compound & space group & case & functional & remark & result & expt. \\
\hline
Zr$_{4}$BN$_{3}$ & No. 221 & - & r2SCAN & - & formation energy per atom -1.7 eV/atom & - \\
CaCu$_{3}$Re$_{4}$O$_{12}$ & No. 204 & - & r²SCAN+U & - & total magnetic moment per atom 0.0 μB per atom & - \\
SnIr$_{2}$O$_{6}$ & No. 51 & - & r²SCAN+rVV10 & - & formation energy per atom -1.3 eV/atom & - \\
BaZn4O5 & Cmmm & - & r2SCAN & - & calculated lowest direct bandgap 2.06 eV & - \\
CaMgSe$_{2}$ & No. 166 & - & HSE06 & - & calculated lowest direct bandgap 3.68 eV & - \\
BaBiCuF$_{7}$ & No. 7 & - & r2SCAN & - & calculated density 6.30 g/cm^3; ΔE vs. competing phases 10 meV/atom; cohesive energy 4.31 eV/atom & - \\
CaCoBH & No. 129 & - & r2SCAN & - & formation energy per atom -0.4 eV/atom & - \\
ordered Ge$_{0.5}$Si$_{0.5}$H & No. 164 & - & HSE06 & - & average volume per atom 20 Å³/atom & - \\
Ho$_{2}$Rh$_{3}$Ge$_{5}$ & No. 72 & - & r2SCAN & - & formation energy per atom -0.8 eV/atom & - \\
SnTeO$_{4}$ & No. 14 & - & r²SCAN+rVV10 & - & average volume per atom 13 Å³/atom & - \\
inverse perovskite Rb$_{3}$AuO & - & - & AFQMC on the volume (with the RPA's size correction and r²SCAN's curve) & - & V$_{0}$ (AFQMC) 33.17 Å³/atom; bulk modulus from auxiliary-field quantum Monte Carlo 18 GPa & volume = 33.29 Å³/atom (diffraction) \\
Cs6BaCl8 & Fm-3m & - & diffusion Monte Carlo on cohesion (with LDA's fixed nodes, against r²SCAN) & - & cohesive energy correction ΔE$_{coh}$ from diffusion quantum Monte Carlo 0.04 eV/atom & - \\
Ba$_{8}$CeSnIr$_{4}$O$_{24}$ & No. 166 & - & r2SCAN & the magnetic order is undecided & maximum on-site magnetic moment 1.00 μ_B; μ$_{0M}$ 0.00 T & - \\
TiNb4Te8 & P63/mmc & - & PBEsol & - & formation energy per atom -0.6 eV/atom & - \\
TiS$_{3}$ & No. 11 & - & r²SCAN+rVV10 & - & average volume per atom 19 Å³/atom & volume = 18.12 Å³/atom (293 K, diffraction) \\
MgCoSe$_{3}$ & No. 12 & - & r²SCAN+rVV10 & - & total magnetic moment per atom 0.0 μB per atom & - \\
SrVO$_{3}$F & No. 14 & - & r2SCAN & - & calculated density 4.02 g/cm^3; cohesive energy 5.79 eV/atom & - \\
Mn$_{2}$SBr$_{2}$ & No. 160 & - & r²SCAN+rVV10 & - & total magnetic moment per atom 0.0 μB per atom & - \\
Ag$_{2}$AlSn$_{3}$Ge$_{3}$ & No. 51 & - & r2SCAN & - & formation energy per atom 0.0 eV/atom & - \\
ScIr$_{6}$SnB(311) surface & No. 216 & - & r2SCAN & - & surface formation energy 2.5 J m-2 & - \\
Ag$_{2}$TaSbO$_{6}$(301) surface & No. 74 & - & r2SCAN & may be polar & surface formation energy 1.1 J m-2 & - \\
HfMo$_{2}$O$_{6}$ & No. 14 & - & r2SCAN & - & calculated density 7.56 g/cm^3; ΔE vs. competing phases 17 meV/atom; cohesive energy 6.51 eV/atom; DOS(E$_{F}$) 0.11 per eV per atom & - \\
YFeRu(103) surface & No. 74 & - & r2SCAN & - & work function Φ 3.5 eV & - \\
CaNbO2N & Pmc21 & - & r2SCAN & - & bulk elastic modulus 147 GPa & - \\
MgSe & Pnma & - & HSE06 & - & calculated bandgap energy 3.3 eV & MgSe (zincblende, F-43m): band gap = 4.0 eV \\
AuScTe3 & P1 & - & r²SCAN+rVV10 & - & formation energy per atom -0.7 eV/atom & - \\
SrFe$_{2}$O$_{5}$ & No. 26 & - & r²SCAN+U & - & total magnetic moment per atom 0.0 μB per atom & - \\
Ti$_{3}$Nb$_{2}$Mn$_{6}$Sn & No. 164 & j: 0.4, double counting: fixed, bands: r2scan, kelvin: 600 & r²SCAN+DMFT at 600 K with J = 0.4 eV and a fixed double counting, paramagnetic & - & paramagnetic DMFT band gap 0.0 eV; mass enhancement m*/m from DFT+DMFT 1.31; DMFT Sommerfeld coefficient per mole of formula units 37.6 mJ/(mol K²); max. long-lived local moment m$_{z}$ (DMFT, PM phase) 0.29 μ_B; max. local √⟨m_z²⟩ (DMFT) 1.81 μ_B & - \\
K4MnGa3O8(OH)4 & P-4 & - & HSE06 & - & calculated bandgap energy 1.9 eV & - \\
CoSnF$_{4}$ & No. 14 & - & r²SCAN+U+rVV10 & - & maximum on-site magnetic moment 2.63 μ_B; μ$_{0M}$ 0.00 T; energetic preference for ferromagnetism over the lowest-lying alternative ordering -12 meV per magnetic atom & - \\
Li$_{2}$InBi & No. 225 & start: HSE06 & G0W0@HSE06 with spin-orbit coupling & - & class margin from G₀W₀ quasiparticle energies 0.60 eV; E$_{inv}$ (G0W0, negative for inverted bands) -0.69 eV & - \\
HgIn$_{2}$Te$_{3}$I$_{2}$ & No. 5 & - & r²SCAN+rVV10 & - & formation energy per atom -0.4 eV/atom & - \\